Computed values

Experiment gives MoS2 (2H monolayer, P63/mmc) an ionisation energy of 6.02 eV (monolayer, UPS). A freestanding sheet of rhombohedral MoS<sub>2</sub> (1 layer) was studied in rev-vdW-DF2, where its ionization energy equals 6.11 eV.
The (11-20) surface plane of rhombohedral ordered AlAs<sub>0.5</sub>Sb<sub>0.5</sub> (space group R3m) (14.6 Å film) was studied in WC, where its ionization energy equals 4.81 eV.
Within HSE06@PBE, Mg2GeSiO6 (space group R3) is found to have a calculated largest spacing between adjacent energy levels near the Fermi level of 6.205 eV and a calculated energy gap between occupied and unoccupied states of 6.205 eV.
B substituting for C in Ta4CN (space group P-3m1) (1 in 4) was studied in DFT (PBEsol), where its lattice constant a equals 3.099 angstrom, its lattice constant c equals 9.741 angstrom, its mean dopant-site bond length (CN = 6) equals 2.204 angstrom and its ΔV<sub>atom</sub>/V<sub>atom</sub> equals 0.685 %.
Bi substituting for Mo in ZrMoS4 (space group P-6m2) (1 in 4) was studied in MS2, where its D(E) averaged from about 0.4 eV below to about 0.4 eV above E<sub>F</sub> equals 0.366 states/eV per atom.
A Cd dopant on a Sb site in cubic BiNb<sub>6</sub>Sb (space group Pm-3) (1 in 4) was studied in DFT (PBEsol) (remark: doubtful), where its D(E) averaged from about 0.4 eV below to about 0.4 eV above E<sub>F</sub> equals 0.754 states/eV per atom.
In the lab, In (I4/mmm) shows a mean surface energy of 0.63 J/m² (generally measured just below the melting point). Within DFT (PBEsol), the (10-10) surface plane of hexagonal In (space group P6<sub>3</sub>/mmc) (11.4 Å film) is found to have a surface energy γ of 0.44 J m-2.
Neutral antisite Sn on the Ge sublattice in orthorhombic ordered Cu<sub>3</sub>Sn<sub>0.5</sub>Ge<sub>0.5</sub> (space group Pmm2) (32-atom cell, from the pure elements) was studied in SevenNet-l3i5 (machine-learned potential), where its E<sub>form</sub> equals 0.04 eV.